In the lab, CuTeCl (I41/amd) shows an optical gap of 1.4 eV (single crystal, 298 K, spectral reflectance).
Task: estimate the HSE06 result for CuTeCl (C2).
Answer: theoretical band gap 1.49 eV

Measurements on KSnAs (P63mc) find an optical gap of 0.65 eV (from a Tauc plot for an indirect gap, at an unstated temperature, by diffuse reflectance).
Task: estimate the HSEsol result for KSnAs (P63mc, no. 186).
Answer: theoretical band gap 0.95 eV

Q: What does PBE give for Hf(SeO3)2 (hafnium(IV) selenite) (P-3, no. 147)?
A: The theoretical band gap is 4.03 eV.

Q: What does HSE06 give for LiBeAs (F-43m)?
A: The theoretical band gap is 2.41 eV.

Q: What does HSE06 give for NaLiAuSb (Pmmn, no. 59)?
A: The theoretical band gap is 0.30 eV.

Q: What does r2SCAN give for SmMg2Cu (Cmcm, no. 63) (remark: 4f levels left out)?
A: The theoretical band gap is 0.00 eV.

When PbSnS2 (Pnma) is measured, the optical gap is 1.05 eV.
Q: What does r2SCAN+rVV10 give for PbSnS2 (P21/m, no. 11)?
A: The theoretical band gap is 1.25 eV.

Task: estimate the DD-r2SCANH with spin-orbit coupling result for CsSbCl6 (R-3m).
Answer: theoretical band gap 4.28 eV

Q: What does HSE06 give for CsYW2O8 (Pccm, no. 49)?
A: The theoretical band gap is 5.97 eV.

In experiments on KCaF3 (Pnma), the band gap is 10.86 eV.
Task: estimate the HSE06 result for orthorhombic perovskite potassium calcium trifluoride.
Answer: theoretical band gap 9.07 eV

Q: What does HSE06 give for KCaSb (F-43m, no. 216)?
A: The theoretical band gap is 2.13 eV.

Task: estimate the r2SCAN+rVV10 result for HgB2S4 (P-1, no. 2).
Answer: theoretical band gap 2.96 eV

Q: What does r2SCAN give for LuRh2Sb (Fm-3m, no. 225)?
A: The theoretical band gap is 0.00 eV.

Q: What does PBE give for Heusler Ru2TiSn (Fm-3m)?
A: The theoretical band gap is 0.00 eV.

Task: estimate the HSE06 result for Ti2O3(SO4) (F222, no. 22).
Answer: theoretical band gap 5.14 eV

Experiment gives TlInS2 (C2/c) a band gap of 2.28 eV (layered, fundamental absorption edge).
Q: What does DD-RSH-CAM with spin-orbit coupling give for TlInS2 (C2/c)?
A: The theoretical band gap is 2.38 eV.

Q: What does DD-r2SCANH with spin-orbit coupling give for RbAu3Se2 (P-3m1, no. 164)?
A: The theoretical band gap is 2.36 eV.

Measurements on Sr2GeSe4 (Ama2) find a band gap of 2.0 eV (optical).
Task: estimate the r2SCAN+rVV10 result for γ-Sr2GeSe4.
Answer: theoretical band gap 2.12 eV

Q: What does HSE06 give for inverse spinel magnesium thioindate (Imma, no. 74)?
A: The theoretical band gap is 1.98 eV.

Q: What does DD-RSH-CAM with spin-orbit coupling give for CaPb(CN2)2 (R-3m, no. 166)?
A: The theoretical band gap is 3.79 eV.

Task: estimate the r2SCAN result for HgTa2O6 (P42/mnm).
Answer: theoretical band gap 2.85 eV

Task: estimate the HSE06 result for BaReO3 (Pm-3m, no. 221).
Answer: theoretical band gap 2.53 eV

Q: What does r2SCAN+rVV10 give for RuO(SeO3) (C2/m, no. 12)?
A: The theoretical band gap is 0.80 eV.

Q: What does HSE06 give for LaScSe3 (Pnma, no. 62)?
A: The theoretical band gap is 2.25 eV.

Task: estimate the r2SCAN+U result for La2MgFeO6 (C2/m, no. 12).
Answer: theoretical band gap 0.84 eV

Task: estimate the HSE06 result for Rb2NaSbCl6 (Fm-3m, no. 225).
Answer: theoretical band gap 3.89 eV

Task: estimate the HSE06 result for CsSbS2 (C2/c).
Answer: theoretical band gap 2.62 eV

Task: estimate the r2SCAN result for KSbO3 (potassium metaantimonate) (R-3, no. 148).
Answer: theoretical band gap 3.60 eV

When TlCl (cubic, Pm-3m) is measured, the band gap is 3.2 eV.
Q: What does HSE06 give for rock-salt TlCl (Fm-3m)?
A: The theoretical band gap is 3.02 eV.

Q: What does HSE06 give for Hg2P2Se6 (C2/c, no. 15)?
A: The theoretical band gap is 1.90 eV.

Task: estimate the HSE06 result for NaLiLa2O4 (I-4m2).
Answer: theoretical band gap 4.46 eV

Q: What does HSE06 give for Ba2OSe (R-3m, no. 166)?
A: The theoretical band gap is 2.60 eV.